First-principles data

When the SnF2 + O channel of gas-phase SnOF2 dissociation is calculated with PBE0-D3(BJ)//ωB97X-D3(BJ) (remark: not checked against measurements), the bond dissociation energy at 0 K is 1.82 eV. When wurtzite AlN:O with 6.25% anion-site substitution and 2.08% of cation sites vacant for charge compensation (stress-free, Al47N45O3 cell, single domain) is calculated with DFT (r2SCAN) (remark: not checked against measurements), the elastic constant C11 is 389 GPa, the elastic constant C12 is 132 GPa, the elastic constant C13 is 103 GPa, the elastic constant C33 is 365 GPa and the elastic constant C44 is 118 GPa. We ran rev-vdW-DF2 on SiH2(NMe2)2 adsorbed on bare Co(0001) (coverage 1.19 per nm², reacted: split into SiC4H13N2 (on Co) and H (on Co), 1 Si-H bond opened) (remark: the same calculation in r2SCAN+rVV10 missed its lab check; other products may be lower) and found that its reactive chemisorption energy, gas-phase reference (negative = exothermic) is -2.68 eV. When the gas-phase abstraction ScBr3 + H → ScBr2 + HBr is calculated with r2SCAN-D4//ωB97X-D3(BJ) (remark: the same calculation in ωB97M-V missed its lab check on activation energies; the saddle lies below the separated products), the activation enthalpy ΔH‡ at 298 K for the doublet pathway from isolated reactants is 10.0 kJ mol⁻¹. We ran DD-r2SCAN on the P_Ga defect in GaP (in its lowest form at each charge) (remark: not checked against measurements) and found that its trap level E_t − E_v (+/0) is 1.27 eV, its dε(+1/0)/dP, referenced to the VBM is -8 meV/GPa and its linear pressure coefficient of E_CBM − ε(+1/0) is -9 meV/GPa. We ran rev-vdW-DF2 on a 5-atom Cu nanocluster on the (101) face of α-cristobalite SiO2 carrying 2.4 Me3SiO groups/nm² and 2.4 OH groups/nm² (unreacted with the surface) (remark: the same calculation in r2SCAN+rVV10 missed its lab check; may include a change of the surface itself; an atom lies within the surface; the flat form isn't level) and found that its energy of the heaped or upright form less the flat-lying form is -0.71 eV. When one N2 molecule in organosilicate glass (SiCOH) with CH2 as a quarter of its bridges (modelled as Si32C16O48H32) (at one cell's lowest site, centred 3.25 Å from the nearest atom of the undisturbed glass, closest contact N to H 2.98 Å) is calculated with r2SCAN on r2SCAN+rVV10 geometries (remark: not checked against measurements; the glass is a bond-switching model), the gas insertion energy E_ins (w.r.t. the free gas, negative for binding) is -0.08 eV. When the aqueous-phase ligand substitution step [GeF(OH)5]²⁻ + HF ⇄ [GeF2(OH)4]²⁻ + H2O is calculated with ωB97M-V/SMD//B3LYP-D4 with no outer waters (remark: not checked against measurements, and ωB97M-V/SMD's mean absolute error on binding constants is 8.1 log units), the common logarithm of the reaction equilibrium constant at 25 °C is 10.9 and the standard Gibbs free energy of reaction at 25 °C is -62.3 kJ mol⁻¹. When a Si atom (bonded to 1 H at 1.65 Å, 2 Si at 2.33 to 2.34 Å and 2 Ge at 2.37 to 2.56 Å; bonded to the added H; 7.5 Å into the Si0.75Ge0.25 from the Si0.75Ge0.25/SiO2 interface at the channel's upper face) at interstitial H (charge -1; 7.5 Å into the Si0.75Ge0.25 from the Si0.75Ge0.25/SiO2 interface at the channel's lower face) in a stack of HfO2/SiO2 bilayer on (001)-oriented Si0.75Ge0.25 epitaxially strained to the Si lattice is calculated with PBEsol ΔSCF on HSE06 geometries (remark: atoms' shifts narrowly missed their lab check; one small model of the interface; the alloy is an ordered stand-in; the frozen core made Si's shifts 12% too large in test molecules), the Si 2p CLS vs. the same atom with the defect absent is -0.40 eV, the Si 2p core-level shift in the initial-state approximation, with respect to the same atom in the absence of the defect is -0.44 eV and the final-state contribution to the Si 2p core-level shift relative to the same atom without the defect is 0.04 eV. We ran PBEsol ΔSCF on r2SCAN+rVV10 geometries on a C atom (in C2H5S; bonded to 2 H, C and S) of the adsorbed product of the step OH* + EtSH → SEt* + H2O on surface-hydroxylated (0001) α-Al2O3 (areal density of bridging OH = 15.3 nm⁻²) (coverage 0.73 per nm²) (remark: not checked against measurements; the product may have lower forms) and found that its core-level C 1s binding-energy shift (relative to C bonded to 2 H, C and S in gaseous EtSH) is -2.36 eV. When the O–O-preserving pathway for Sn–N cleavage by H2O2(aq) in a Sn(OH)3-NHSn(OH)3 cluster representing the oxidized surface of tin nitride (3 further explicit waters, etchant at 1 mol/L, a path on which the metal first binds the new group) is calculated with LC-ωPBE-D3(BJ)/SMD//B3LYP-D4 (remark: this method missed its lab check; the change with temperature is unreliable; a lower path may exist; the metal has fewer neighbors than in many solids, so may react far more easily than its film; the metal may hold too few waters; ωB97M-V's barriers on metals are below measured ones; forms with a further bridge, which can be much lower, were left out), the log10 of the reaction rate per bond in 1/s from the Eyring equation at 80 °C with 1 M etchant is -3.2. We ran r2SCAN + spin-orbit coupling + Boltzmann transport with a constant mean free path on A15 SnTa3 (r2SCAN structure) (remark: the same calculation in r2SCAN missed its lab check) and found that its ordinary low-field Hall coefficient R_H at 295 K (negative for electrons) is 3.45 ×10⁻¹⁰ m³/C. When an F atom (bonded to C; one of 6 alike) of intact adsorbed hexafluorobutadiene on bare RuAl(110) (coverage 1.00 per nm²) is calculated with PBEsol ΔSCF on r2SCAN+rVV10 geometries (remark: not checked against measurements; at best metastable, as a reacted form is lower), the shift in fluorine 1s binding energy, referred to the vacuum level by adding the adsorbate-free surface's work function, from that of C-bonded F lying 1.31 Å from its heavy neighbor in C4F6 vapor is -3.97 eV. When substitutional Ge on an Zn site with added H near the amorphous HfO2/amorphous InGaZn4O7 interface (2.3 Å into the amorphous InGaZn4O7 from interface 1) is calculated with hybrid DFT (HSE06) (remark: one site in one model; shallow levels aren't counted), the stable charge state q for any E_F in the a-InGaZn4O7 gap is 3 e. When YCoC2 (space group Amm2) (axes a < b < c) is calculated with DFT (r2SCAN), the a is 3.582 Å, the lattice parameter b is 4.472 Å and the unit-cell edge length c is 5.958 Å. When it is measured, a = 3.54, b = 4.52, c = 6.03 Å (on the paper's own axes). When Hf-doped rocksalt Al0.67Sc0.33N with Hf on 6.25% of cation sites and charge-compensating cation vacancies on 2.08% (stress-free, one quasi-random Al28Sc16Hf3N48 cell) is calculated with DFT (LDA) (remark: not checked against measurements), the lattice constant a is 4.217 Å. When the reaction Si2H6(g) → SiH3* + SiH3* (dissociative adsorption; the two halves go to the two atoms of one dimer) at whichever two nearby dimer atoms give the lowest path (bare Ge and bare Ge) on clean Ge(001)-2×1, strained by −1.5% in its plane (2.48 nm² cell) is calculated with r2SCAN+rVV10, the distance between Si and Ge at the transition state, the shorter of two bonds the reaction forms is 2.54 Å, the distance between Si and Ge at the transition state, the longer of two bonds the reaction forms is 2.56 Å, the d(Si–Si) at the TS (bond cleaved) is 2.59 Å and the lower bound on ν_imag at the transition state is 224 cm⁻¹. We ran HSE06-D3(BJ) on r2SCAN+rVV10 geometries on an antiparallel bilayer of PtSe2 sliding from AbC AcB to AbC BaC stacking (under a vertical pressure of 8 GPa, sites lettered from the bottom, anions in capitals) (remark: not checked against measurements) and found that its change in the electrostatic potential step (top vacuum minus bottom vacuum) is -344.7 mV and its switchable out-of-plane polarization P_2D (half the absolute change in dipole per area) is 1.526 pC/m. When the CH3C(C)CHC(CH2)CH3* + O* → CH3C(C)CHC(CH)CH3* + OH* step on the (0001) surface of Ru is calculated with optB88-vdW//rev-vdW-DF2 (remark: the same calculation in rev-vdW-DF2 missed its lab check), the energy barrier measured from the isolated adsorbed reactants is 1.54 eV. We ran r2SCAN + Boltzmann transport with a constant mean free path on Sn3Ca (space group Pm-3m, no. 221) (r2SCAN structure) (remark: this method missed its lab check; the lattice has imaginary phonons at 295 K in one or more functionals; the bands' parts of the mean Hall coefficient nearly cancel, so unequal scattering could change even its sign) and found that its ordinary low-field Hall coefficient R_H at 295 K (negative for electrons) is 3.52 ×10⁻¹⁰ m³/C. When Pt migration by the interstitial mechanism in wurtzite GaN (space group P63mc) (path: the lowest for long-range travel within one plane, charge 0) is calculated with DFT-PBEsol (remark: not checked against measurements), the migration energy ΔE_m is 1.08 eV, the migration volume ΔV_m = ∂E_m/∂P is 0.9 Å3, the biaxial strain sensitivity of the activation energy for migration, (001) plane, tension positive is -44 meV/%, the min. dE_m/dε over orientations (uniaxial stress ∥ [100], tensile ε > 0) is -54 meV/% and the largest (most positive) strain coefficient of the migration energy among orientations, under uniaxial tension along [100] is 63 meV/%. When ethylenediamine-promoted Si–O bond hydrolysis of the SiO2 cluster model Si(OH)3-OSi(OH)3 in water (3 further explicit waters, etchant at 1 mol/L, associative path) is calculated with ωB97M-V/C-PCM//B3LYP-D4 (remark: this method missed its lab check), the free energy of the pre-reaction complex with respect to the isolated reactants at 25 °C is 5.3 kJ mol⁻¹, the activation free energy ΔG‡ from the isolated reactants to TS1 at 25 °C (H transfer with formation of the Si-O bond) is 35.2 kJ mol⁻¹, the ΔG(separated reactants → intermediate adduct) at 25 °C is 35.1 kJ mol⁻¹, the Gibbs free energy of TS2 (Si–O bond cleavage) relative to the separated reactants at 25 °C is 43.4 kJ mol⁻¹ and the ΔG of the product complex vs. separated reactants (25 °C) is 0.7 kJ mol⁻¹. We ran DD-PBE0 on H_i defect in amorphous In-Ga-Zn oxide, cation ratio In:Ga:Zn = 5:1:3 (mean over sites, Fermi level at the conduction band minimum, against ½H2) (remark: a learned potential made the glass; not checked against measurements; some of its traps are shallow in r2SCAN, and may ionise in a larger cell) and found that its charged-state formation energy (q = -1) is 0.56 eV. When the N_O defect in bixbyite In2O3 (space group Ia-3, no. 206) (charge -1, C1 symmetry, atom: the defect's N, with 4 In as neighbours) is calculated with DFT (r2SCAN), the highest single-atom vibrational wavenumber with all other atoms frozen is 668 cm⁻¹, the Einstein wavenumber along the intermediate principal axis (all other atoms fixed) is 527 cm⁻¹ and the Einstein wavenumber along the softest principal axis (all other atoms fixed) is 507 cm⁻¹. When Pd 6-atom cluster on the bare (001) face of tetragonal W2N (β-Mo2N-type) (lowest form found, unreacted with the surface) is calculated with r2SCAN+rVV10 (remark: this method missed its lab check; the slab's magnetism may be an artefact; the surface is metastable, as it has a lower form; the flat form isn't level), the binding energy per atom relative to isolated adatoms (positive = bound) is -0.14 eV, the detachment energy of one atom to an isolated adatom is -0.89 eV and the binding energy per atom relative to free atoms (positive = bound) is 4.67 eV. When an ordered monolayer of the thiol C4H10S (R-SH → RS* + ½ H2, R = butyl) on bare Cu(111) (5.21 molecules per nm², 2 per cell) is calculated with BEEF-vdW on rev-vdW-DF2 geometries (remark: not checked against measurements), the work function Φ of the uncoated substrate is 4.99 eV. When gaseous Ir(OMe)⁺ (quartet, cation of: methoxoiridium) is calculated with ωB97M-V//ωB97X-D3(BJ) (remark: the doublet is spin-contaminated, so the true gap may differ much), the doublet-state electronic energy with respect to the quartet state is 0.24 eV. When S on Si's site in 4H-SiC (space group P63mc) (4H polytype, charge -2, on the Si site with 4 C at 1.88 to 1.89 Å, atom: C with 3 Si at 1.84 to 1.91 Å and 1 S at 1.86 Å, 1.9 Å from the defect) is calculated with PBEsol ΔSCF on r2SCAN geometries (remark: such values missed their lab check), the ΔE_B(C 1s) relative to the same site in the perfect lattice is -0.43 eV and the C 1s core-level binding energy shift relative to the average over C sites in the perfect crystal is -0.45 eV. We ran LAK + Boltzmann transport with a constant mean free path on In2Sr (space group P6_3/mmc, no. 194) (r2SCAN structure) (remark: not checked against measurements) and found that its [ρ(B) − ρ(0)]/ρ(0) (orbital, B ⊥ J, mean of three axes, Bλ = 100 T nm) is 3.1 %, its [ρ(B) − ρ(0)]/ρ(0) (orbital, B ⊥ J, mean of three axes, Bλ = 1000 T nm) is 150 %, its orbital contribution to the longitudinal magnetoresistance at Bλ = 100 T nm, averaged over x, y and z is 0.45 % and its orbital contribution to the longitudinal magnetoresistance at Bλ = 1000 T nm, averaged over x, y and z is 6.6 %. We ran optB88-vdW//rev-vdW-DF2 on SiI2* → SiI* + I* on Ru/Si-terminated RuSi(110) with the CsCl structure (remark: the same calculation in rev-vdW-DF2 missed its lab check) and found that its barrier height from the adsorbed reactant to the transition state is 0.06 eV and its transition-state energy referenced to the vapor-phase reactant is -2.59 eV. We ran r2SCAN-D4//ωB97X-D3(BJ) on the gas-phase dissociative electron attachment e⁻ + Mg(tBu)Cl → Mg(tBu) + Cl⁻ (remark: not checked against measurements) and found that its thermochemical reaction threshold ΔE(0 K) is 1.15 eV. When the gas-phase reaction Ta(NtBu)(NEtMe)3 + SiH4 → Ta(NtBu)H(NEtMe)2 + SiH3(NEtMe) is calculated with transition-state theory on ωB97M(2)//PBE0-D3(BJ) (remark: not checked against measurements; the saddle lies below the separated products), the log10 of the pseudo-first-order rate coefficient (s⁻¹) at 200 °C under 100 Pa of the co-reactant is -3.5, the log10 of the pseudo-first-order rate coefficient (s⁻¹) at 300 °C under 100 Pa of the co-reactant is -2.7 and the log10 of the pseudo-first-order rate coefficient (s⁻¹) at 400 °C under 100 Pa of the co-reactant is -2.1.